Simulation summary

[r²SCAN] Ti2Sb (I4/mmm): mean atomic volume = 19.1 Å^3/atom
[r2SCAN+rVV10] aluminum oxychloride (Pmmn): E_ST (hole) = 0.77 eV, depth of the hole polaron level = 2.45 eV
[RPBE] AcPtInSn2 (P4/nmm), (112) slab: adsorption energy of atomic carbon at the GGA-RPBE level = 3.81 eV, DFT-RPBE CH3 adsorption energy = 0.83 eV, RPBE adsorption energy of C relative to that of CH3 = 2.98 eV
[VASP (PBEsol with hybrid band edges)] GaAs:C with 25% GaP ([C] = 10^19.25 cm⁻³, T_growth = 725 °C, anion share 0) (remark: in holes, at the solubility limit): log10 of the maximum achievable doping in cm⁻³ = 15.12
[our DFT code (LDA)] ZrN-gated HfO2/SiO2 bilayer (2.3 nm/0.7 nm) containing 2 cap-plane Al and 2 second-plane O atoms plus 3 oxygen-plane and 4 contact-plane vacancies: transistor threshold voltage V_TH = 0.315 V, log₁₀ of the gate current density J_g = -6.27 A/cm², effective work function (EWF) = 4.53 eV, work of separation (WoS) = 6.89 J m⁻²
[r²SCAN] orthorhombic calcium hafnate: computed band gap = 5.04 eV
[r2SCAN+rVV10] L12 Pd3Pb: formation enthalpy = -0.33 eV/atom [experiment: formation enthalpy -118.4 kJ/mol (high-temperature direct synthesis calorimetry)]
[r2SCAN+rVV10] Mg2PdAg (P4/mmm), (110) slab: E_vac − E_F = 4.14 eV
[r2SCAN+rVV10] Rb3Sr2Al10Ge2 (I4/mmm): magnetic moment = 0.00 μB per atom
[HSE] K2TiTeO6 (R3): computed band gap = 4.13 eV
[a learned potential, on a structure that the potential relaxed and DFT didn't] LiMgRe2Al2 (P4mm): MLIP-relaxed volume (no DFT relaxation) = 15.73 Å^3/atom, MLIP formation energy (MLIP-relaxed structure, no DFT relaxation) = -0.126 eV/atom, energy relative to competing phases from a machine-learning potential, on a geometry optimized with the potential but not with DFT = 104 meV atom⁻¹
[our DFT code (PBEsol)] Si: the Si(001) surface with 1 B, 2 P and 2 H added, and 2 Si removed, structure aed444: energy relative to the starting structure = -2.18 eV
[r2SCAN+rVV10] Pd2B (Pnnm), (101) surface: surface energy = 1.98 J m⁻²
[r²SCAN] Ba2PtAu (Fm-3m): ρ_calc = 9.35 g/cm³, E_hull (compound itself excluded from the hull) = 43 meV atom⁻¹, cohesive energy per atom = 4.09 eV/atom, DOS at E_F = 0.47 per eV per atom
[VASP (PBEsol with hybrid band edges)] ZnTe doped to 10^18.5 cm⁻³ with lithium, grown at 1000 °C in 10^−1 bar of hydrogen with the anion chemical potential a fraction 1 of the way from the anion-poor to the anion-rich limit, and subsequently annealed at 500 °C: log10 p (cm^-3) = 18.31, log10 dopant solubility [cm^-3] = 21.08, supersaturation Δμ = -0.579 eV
[GGA-PBE] SrNi2Ge2 (I4/mmm), (101) slab, non-spin-polarized: surface energy = 0.95 J m⁻²